We ran r2SCAN0 on B1 BaSe and found that its bulk modulus B_0 is 40 GPa. Experimentally, BaSe (Fm-3m) has a bulk modulus of 36 GPa (NaCl type, mean cation polyhedral modulus, equals crystal's by symmetry).
When SnTiRh2 in I4/mmm, tetragonal is calculated with PBEsol, the formation energy is -0.8 eV atom⁻¹.
When Sn2ZnSr2OS6 in P-421m, tetragonal (on the r2SCAN structure) is calculated with LAK, the calculated band gap is 2.8 eV. Experiment gives it a band gap of 3.52 eV.
When Ga3Fe in P42/mnm, tetragonal is calculated with r2SCAN, the binding energy per atom relative to free atoms is 3.40 eV atom⁻¹.
When GdCd4O10B3 in Cm, monoclinic is calculated with LAK, the Gd spin moment is 6.90 Bohr magnetons.
When C15 Rh2Lu in Fd-3m, cubic is calculated with revPBE, the lattice constant a is 7.516 Å. Experiment gives it a = 7.412 Å (C15 Cu2Mg type).
When Cr2GeC MAX phase is calculated with HSEsol, the bulk modulus B_0 is 148 GPa. As measured, Cr2GeC (P63/mmc) has a bulk modulus of 182 GPa (MAX phase).
We ran optB86b-vdW on YTe3 in Cmcm, orthorhombic and found that its formation energy is -1.0 eV atom⁻¹.
When orthorhombic BaBr2 in Pnma, orthorhombic is calculated with r2SCAN0, the volume is 34 Å^3/atom. In experiments on it, the volume is 33.90 Å³/atom (diffraction).
We ran B3LYP on Hg2Pt in P4/mmm, tetragonal and found that its lattice constant a is 4.885 Å and its unit-cell edge length c is 3.012 Å. When it is measured, a = 4.68, c = 2.91 Å.
When monoclinic GaTlSe2 in C2/c, monoclinic is calculated with revTPSS, the calculated minimum direct energy gap is 1.39 eV.
We ran HSEsol on Bi3CsSe5 in Pnma, orthorhombic and found that its volume is 32 Å^3/atom. As measured, it has a volume of 32.86 Å³/atom (293 K, diffraction).
When calcite-type CoCO3 is calculated with optB88-vdW, Reuss's bound, as under hydrostatic pressure, the bulk modulus B_0 is 122 GPa. In the lab, CoCO3 (R-3c) shows a bulk modulus of 125 GPa.
We ran r2SCAN+rVV10 on B2 MgLa in Pm-3m, cubic and found that its binding energy per atom relative to free atoms is 3.14 eV atom⁻¹.
When AlH3 in R-3c, rhombohedral is calculated with PBEsol, the formation energy is 0.0 eV atom⁻¹. Measurements on it find a formation enthalpy of -11.4 kJ/mol (powder, calorimetry).
We ran rev-vdW-DF2 on Ni2MnIn in Fm-3m and found that its magnetic moment per atom is 1.0 μB per atom. Experiment gives Ni2MnIn (Fm-3m) a saturation moment per atom of 1.1 μB (powder, ground-state spontaneous magnetisation).